First-principles data

HfAs2O6F2 (P-3, #147) / r2SCAN+rVV10 / E_f: -2.25 eV per atom
Ba2TiReO6 (R-3m, #166), transition: Néel / PBE linear response / Curie-Weiss temperature from linear response: -1185 K / linear-response magnon bandwidth W: 190 meV
MnF3 (R-3, #148) / HSE06 hybrid DFT / HSE06 band gap: 1.07 eV
CoRuP (P4/nmm) / r2SCAN+rVV10 / E_f: -0.35 eV per atom
BaAgF4 (I4/mcm) / r2SCAN+rVV10 / bulk modulus B0: 58 GPa
PbF4 (R-3, #148) / r2SCAN meta-GGA / V/N: 16.9 Å3/atom; vs experimental value: PbF4 (I4/mmm): volume 14.48 Å³/atom (diffraction)
LaZrPN4 (P2_1/m, #11) / HSE06 hybrid DFT / calculated VBM–CBM gap: 2.25 eV
KCr3O8 (C2/m, #12) / r2SCAN meta-GGA / E_f: -2.06 eV per atom
CsCr2F6 (C2/m, #12) / r2SCAN+U / volumetric mass density: 4.02 g/cm3 / energy above the lowest-energy combination of other phases: -2 meV atom⁻¹
HgCdAsBr (Pmma, #51) / r2SCAN+D4 / E_f: -0.44 eV per atom
KBaNb2Se6 (Cm, #8) / DFT-LDA / magnetization M: 0.00 μ_B/atom
BaNi12B6 (R-3m, #166) / DFT (PBE) / magnetization M: 0.00 μ_B/atom
TlBiF6 (Fm-3m, #225) / HSE06 hybrid DFT / calculated smallest valence-to-conduction band separation at the same k-point: 2.69 eV
U3GeN4 (P4/mmm, #123) / r2SCAN meta-GGA (remark: the crystal is unstable) / negative of the reaction energy with ice: 2.42 eV per molecule
HSF (P21) / r2SCAN meta-GGA / E_f: -0.65 eV per atom
Ba3LaAs3 (R3c, #161) / HSE06 hybrid DFT / calculated VBM–CBM gap: 1.40 eV
K2PdRuO6 (Imma, #74) / r2SCAN meta-GGA / V/N: 13.7 Å3/atom
YbAsO4 (Cmcm, #63) / DFT (PBEsol) / f-electron excitation energy to the unoccupied bands in the Hubbard-I approximation: 7.9 eV
KNaO (P-1, #2), start: r²SCAN / GW (G0W0@r2SCAN) / calculated VBM–CBM gap: 3.72 eV
Zr2V3Co (R-3m, #166) / r2SCAN meta-GGA / E_f: -0.10 eV per atom
PbFCl-type NdSF / DFT (PBE) / E_f: -2.99 eV per atom
KMgMoF6 (Pmma) / r2SCAN meta-GGA / volumetric mass density: 3.44 g/cm3 / atomization energy per atom: 4.62 eV per atom
K2AuBr4 (P4/mmm) / r2SCAN meta-GGA / magnetization M: 0.00 μ_B/atom
CsCl-type VMn / r2SCAN meta-GGA / maximum local magnetic moment: 2.62 Bohr magnetons / Js: 0.09 T / absolute value of the spin polarization at EF: 6 %
Rb2TeI6 (Fm-3m, #225) / r2SCAN meta-GGA / V/N: 45.4 Å3/atom
WZ InP / r2SCAN+rVV10 / volumetric mass density: 4.75 g/cm3 / energy above the lowest-energy combination of other phases: -246 meV atom⁻¹ / atomization energy per atom: 3.44 eV per atom; vs experimental value: InP (F-43m): density 4.8 g/cm³ (given as specific gravity), cohesive energy 155 kcal/mol (four-coordinate structure)
CsNiO2 (C2/m) / r2SCAN+U / V/N: 21.9 Å3/atom
RaPtO3 (P63mc) / vdW-DF3-opt2 / energy cost of O2 loss: 2.89 eV per molecule
BeSe2O5 (C2/c) / r2SCAN+rVV10 / E_f: -1.29 eV per atom
Nb3Pd4Sb4 (P-43m, #215) / DFT (PBE) / V/N: 22.2 Å3/atom
CsRhP (P6_3/mmc, #194) / r2SCAN+rVV10 / volumetric mass density: 5.65 g/cm3 / energy above the lowest-energy combination of other phases: 308 meV atom⁻¹ / atomization energy per atom: 3.80 eV per atom / DOS at the Fermi level: 0.83 per eV per atom
AgNiF4 (P2_1/c, #14) / r2SCAN+rVV10 (remark: the magnetic order is undecided) / magnetization M: 0.17 μ_B/atom